Q: What does r2SCAN+rVV10 give for KHgTlTe in F-43m, No. 216?
A: The volume is 33 Å^3/atom.

Task: estimate the r2SCAN+U result for BaNiMo2O8 in R-3, No. 148.
Answer: volume 14 Å^3/atom

Q: What does r2SCAN give for PdTi2Se4 in C2/m, No. 12?
A: The volume is 20 Å^3/atom.

Task: estimate the r2SCAN result for BiCuOTe in P4/nmm.
Answer: volume 20 Å^3/atom

Q: What does r2SCAN give for Cs2SrAs2O7 in C2/c, No. 15?
A: The volume is 19 Å^3/atom.

Task: estimate the r2SCAN+rVV10 result for TeOF2 in Pca21, No. 29.
Answer: volume 16 Å^3/atom
Measurements on TeOF2 (P21) find a volume of 15.07 Å³/atom (diffraction).

Task: estimate the r2SCAN result for Ba2InTcO6 in Fm-3m, No. 225.
Answer: volume 14 Å^3/atom

Task: estimate the r2SCAN result for Y4Ni2InSi4 in C2/m, No. 12.
Answer: volume 19 Å^3/atom

Q: What does r2SCAN give for BaZn3F9 in P6/mmm?
A: The volume is 14 Å^3/atom.

Task: estimate the r2SCAN result for Rb2YPuO4 in P2/m.
Answer: volume 18 Å^3/atom

Task: estimate the r2SCAN result for Sr2RhCu3Sb4 in P-4m2, No. 115.
Answer: volume 22 Å^3/atom

Task: estimate the r2SCAN+rVV10 result for C6H5K2NaO7 in P-1, No. 2.
Answer: volume 11 Å^3/atom
As measured, it has a volume of 11.25 Å³/atom (300 K, diffraction).

Task: estimate the r2SCAN result for Co4InGe6 in I-42m, No. 121.
Answer: volume 15 Å^3/atom

Q: What does r2SCAN give for Rb6Au2O in P21/c, No. 14?
A: The volume is 43 Å^3/atom.

Q: What does r2SCAN+rVV10 give for Cs2HgIn2Cl6 in P-1, No. 2?
A: The volume is 38 Å^3/atom.

Q: What does r2SCAN+rVV10 give for Cd2SbBr in I-42d?
A: The volume is 34 Å^3/atom.

Q: What does r2SCAN give for Ti4MnIr in P4/mmm, No. 123?
A: The volume is 15 Å^3/atom.

Task: estimate the r2SCAN result for Ir2TiAl in I4/mmm, No. 139.
Answer: volume 14 Å^3/atom

Q: What does r2SCAN give for LaCoRu in Imma?
A: The volume is 18 Å^3/atom.

Q: What does r2SCAN give for Sc3SnN in Cmmm?
A: The volume is 18 Å^3/atom.

Q: What does r2SCAN+U+rVV10 give for Sr2CrCl6 in P21/c, No. 14?
A: The volume is 25 Å^3/atom.

Task: estimate the r2SCAN result for MgZrTi2C in P4/mmm, No. 123.
Answer: volume 17 Å^3/atom

Task: estimate the r2SCAN result for SnIrS in P21/c.
Answer: volume 19 Å^3/atom

Task: estimate the r2SCAN result for TiNi12Al3 in P4/mmm.
Answer: volume 11 Å^3/atom

Task: estimate the r2SCAN+rVV10 result for W3(PO4)2(P2O7)3 in P-3c1, No. 165.
Answer: volume 13 Å^3/atom

Q: What does r2SCAN give for Ti3Ta2B6 in Cmmm, No. 65?
A: The volume is 10 Å^3/atom.

Task: estimate the r2SCAN+rVV10 result for YAgTe2 in C2, No. 5.
Answer: volume 29 Å^3/atom

Task: estimate the r2SCAN result for Yb6RuO12 in R-3, No. 148.
Answer: volume 13 Å^3/atom

Q: What does r2SCAN give for Ag3Sc3TiSe8 in R-3m?
A: The volume is 23 Å^3/atom.

Q: What does r2SCAN+rVV10 give for CsAgHfCl6 in P-31c, No. 163?
A: The volume is 34 Å^3/atom.

Q: What does r2SCAN give for NiCu4Zn4 in I4/mmm, No. 139?
A: The volume is 12 Å^3/atom.

Q: What does r2SCAN give for Rh2IrPt6 in P-1?
A: The volume is 15 Å^3/atom.